antifluorite Rb2Se in Fm-3m; r2SCAN+rVV10; calculated least direct gap 2.46 eV
Ag3 Hf2 Ti2 in I4/mmm, treated as non-magnetic; DFT (r2SCAN); formation energy -0.05 eV per atom
Ba1 O6 Pa2 in I4/mmm; DFT (r2SCAN) (remark: without LO-TO splitting); highest zone-center phonon frequency 623 cm⁻¹
Gd1 Sn1 Zn1 in P3m1; DFT (r2SCAN); net magnetic moment 2.46 μB per atom
B6 Ca1 Mn1 Re1 in Imm2; DFT-PBE; density 6.63 g/cm³; energy above competing phases 38 meV/atom; cohesive energy 6.07 eV/atom; states at Fermi level 0.37 per eV per atom
KVF3 in P63/m; DFT-PBE; volume 16.3 Å³ per atom [measured: KVF3 (Pm-3m): volume = 14.10 Å³/atom (diffraction)]
Ag2 In3 Sr1 in P6/mmm; DFT (r2SCAN); volume 24.7 Å³ per atom
C1 Lu2 Te1 in R-3m; DFT-PBEsol; volume 19.9 Å³ per atom
VMoO5 (vanadyl molybdate) in Cc; DFT (r2SCAN); formation energy -2.27 eV per atom
grumiplucite (Bi2HgS4) in C2/m; r2SCAN+rVV10; volume 25.3 Å³ per atom [measured: volume = 25.32 Å³/atom (diffraction)]
Ga1 Pd2 U1 in Pnma; DFT (r2SCAN); volume 18.8 Å³ per atom
Ba1 K2 Te2 in P-3m1; DFT (r2SCAN); calculated band gap 2.76 eV
Ca1 Pb1 Pt1 in Pnma; DFT (r2SCAN); density 10.38 g/cm³; energy above competing phases -38 meV/atom; cohesive energy 4.33 eV/atom; states at Fermi level 0.48 per eV per atom
Co2Al3F15 in P2; r2SCAN+U; formation energy -3.15 eV per atom
Rb2PbCl6 in Fm-3m; r2SCAN+rVV10; formation energy -1.63 eV per atom [measured: formation enthalpy = -1293 kJ/mol (single crystal, 298 K)]
KBF4 (potassium tetrafluoroborate) in I4_1/a; DFT-PBE; density 2.38 g/cm³; energy above competing phases 12 meV/atom; cohesive energy 4.97 eV/atom [measured: KBF4 (orthorhombic, Pnma): density = 2.498 g/cm³]
K2FeIO6 in R-3m; DFT (r2SCAN); calculated band gap 1.41 eV
Be4 N5 Re1 in P2_1; DFT (r2SCAN); volume 8.8 Å³ per atom
O3 V1 Zn1 in I4mm; DFT (r2SCAN); formation energy -2.17 eV per atom
Li3 Mn1 O5 Ta1 in P-1; r2SCAN+U; volume 9.8 Å³ per atom
Ag1 Cl6 Cs2 U1 in Fm-3m; r2SCAN+rVV10; volume 31.8 Å³ per atom
Mn1 O6 V5 in P-3m1; r2SCAN+U; largest atomic moment 4.23 μB; magnetisation 0.19 T; lead of parallel spins over the best other order -263 meV per magnetic atom
Br1 Co1 I1 in I2_12_12_1; DFT (r2SCAN); density 4.39 g/cm³; cohesive energy 2.90 eV/atom
Ca1 F5 Fe1 in C2/c, compare: mixture; PBE against the same mixture; energy in PBE above the mixture of its competing phases 6 meV per atom